Within revPBE, WSi3C4 (space group P-43m, #215) is found to have a formation energy of 0.2 eV/atom.
Within PBE, In4P3N (space group P-43m, #215) is found to have a shear modulus (Hill average) of 32.53 GPa, a Young's modulus (Hill average) of 84.35 GPa, an energy of mixing from InP and InN in the F-43m structure of 94.59 meV/atom, a Poisson's ratio (Hill average) of 0.296, a Vickers hardness (empirical estimate) of 4.912 GPa and a longitudinal speed of sound in a polycrystal of 4.743 km/s.
S substituting for N in Ge3N4 (space group I-43d) (1 in 16) was studied in MS2 (remark: doubtful: it includes the strain energy of another functional's geometry), where its substitution energy equals 2.6 eV.
Within r2SCAN, a thin (111)-oriented layer of Cu (about 10 Å thick, with Ni for the outermost Cu) (remark: doubtful) is found to have a spin polarisation near the Fermi level of -57.41 % and a largest spin moment on one atom of 0.799 μB.
Within LDA, a (100)-oriented surface of GaTlSe2 (space group I4/mcm, #140) (7.8 Å film) is found to have a mean distance to the nearest neighbour of 2.598 Å, a distance between the film's outermost nuclei of 6.455 Å and a shortest distance between two atoms of 2.389 Å.
Within HSE06, SnPbO2 (space group P4mm, #99) is found to have a calculated band gap of 1.2 eV.
IrO2 (space group P42/mnm, #136) was studied in BLYP, where its formation energy equals -1.0 eV/atom. When it is measured, the formation enthalpy is -242 kJ/mol (tetragonal).
Within PBE, a (100)-oriented surface of Al4CuPt (space group I422, #97) (12.2 Å film) is found to have a density of states within about 0.2 eV of the Fermi level of 0.404 states/eV per atom.
Sb3Al3P2As4 (space group Cm) was studied in HSE06+D3(BJ), where its calculated band gap equals 0.4 eV.
VTi3O8 (space group C2/m, #12) was studied in PBEsol, where its formation energy equals -2.9 eV/atom.
Within PBEsol, a neutral vacant P site (site 1 of 2) in ordered AlP0.5As0.5 (space group P-4m2, #115) (24-atom cell) is found to have a mean outward shift of the defect site's first shell of neighbours of -0.106 Å and a largest shift of a host atom of 0.837 Å.
ordered PtGe0.5Si0.5 (space group Pmn21, #31) was studied in PBEsol, where its volume equals 16 Å³/atom.
Al3GaPSb2As (space group Pm, #6) was studied in r2SCAN, where its mean electron effective mass equals 0.35 m_e.
Within PBE, a neutral vacant Y site in Sc2YN3 (space group P-3m1, #164) (24-atom cell, from the pure elements) (remark: doubtful: it includes the strain energy of another functional's geometry) is found to have a formation energy of 8.0 eV.
Within PBE+D3(BJ), epsilon-GaTe (space group P-6m2) is found to have a volume of 30 Å³/atom. Measurements on GaTe (C2/m) find a volume of 29.94 Å³/atom (diffraction).
A (10-10)-oriented surface of SnC (space group P63mc, #186) (12.3 Å film, hydrogen-capped) was studied in PBE (remark: doubtful: it includes the strain energy of another functional's geometry), where its surface energy relative to the bulk and H2 molecules equals -0.186 J/m².
Nb replacing Ta (site 2 of 3) in Ta2HfC3 (space group P2/m, #10) (12.5% Nb) was studied in r2SCAN, where its density of states within about 0.4 eV of the Fermi level equals 0.276 states/eV per atom.
A (0001)-oriented surface of corundum-type Ga2O3 (4.5 Å film) was studied in HSE06@PBE, where its calculated smallest direct gap equals 4.134 eV. Experimentally, bulk Ga2O3 (corundum, R-3c) has a smallest direct gap of 5.32 eV.
Within PBEsol, the (11-20) surface of RbLi2H3 (space group P-3m1) (10.0 Å film) (remark: doubtful: the cells may differ in a second way, such as a distortion that only some of them made, so their differences needn't come from the stated change) is found to have an electron affinity of 0.8 eV.
A (110)-oriented surface of PtRbCsCl6 (space group F-43m, #216) (14.7 Å film) was studied in PBE, where its electron affinity equals 4.9 eV.
The (001) surface of β-TaNO (space group P21/c) (10.3 Å film) was studied in PBE, where its calculated band gap equals 1.9 eV. In the lab, bulk TaNO (P21/c) shows a band gap of 2.5 eV.
cinnabar-type CdTe was studied in SevenNet-l3i5 (machine-learned potential), where its volume equals 32 Å³/atom. In experiments on CdTe (F-43m), the volume is 34.01 Å³/atom (diffraction).
Within PBEsol, GaAlKRbH8 (space group P2/m, #10) is found to have a density of 2.662 g/cm³, a mean distance to the nearest neighbour of 1.902 Å, a mean distance from Al to its 6 nearest neighbours of 1.764 Å and a mean distance from Ga to its 6 nearest neighbours of 1.797 Å.
Within PET-OMAD-S (machine-learned potential), a (110)-oriented surface of Zr2HfN3 (space group I4/mmm, #139) (9.2 Å film) is found to have a surface energy of 1.4 J/m2.
MgSnSSe (space group R3m) was studied in LDA, where its calculated smallest direct gap equals 0.530 eV.
A neutral N interstitial in ordered In0.25Ga0.75N (space group P63mc, #186) (48-atom cell) was studied in r2SCAN, where its net spin moment of the cell equals 1 μB and its largest spin moment on one atom equals 0.248 μB.
The (11-20) surface of wurtzite GaSb (space group P63mc) (6.5 Å film) was studied in revPBE+D3(BJ) (remark: doubtful: it includes the strain energy of another functional's geometry), where its surface energy equals 0.7 J/m2.
A (110)-oriented surface of AlN (space group F-43m, #216) (12.4 Å film) was studied in PBE0@PBE, where its calculated smallest direct gap equals 4.927 eV. As measured, AlN (F-43m) has a smallest direct gap of 5.93 eV (film, spectroscopic ellipsometry).
Within revPBE, a (11-20)-oriented surface of CoLuTeSe (space group P3m1, #156) (5.6 Å film) is found to have a calculated band gap of 0.0 eV.
An ultrathin sheet of BN (space group P-6m2, #187) (2 layers) was studied in PW91, where its hole mass (harmonic mean over directions) equals 1.259 m_e.
A (110)-oriented surface of WAs2 (space group C2/m, #12) (12.4 Å film) was studied in PBE, where its mean distance to the nearest neighbour equals 2.553 Å, its distance between the film's outermost nuclei equals 11.54 Å and its shortest distance between two atoms equals 2.463 Å.
The (110) surface of InTe (space group C2/m) (8.3 Å film) was studied in PBEsol, where its surface energy equals 0.2 J/m2.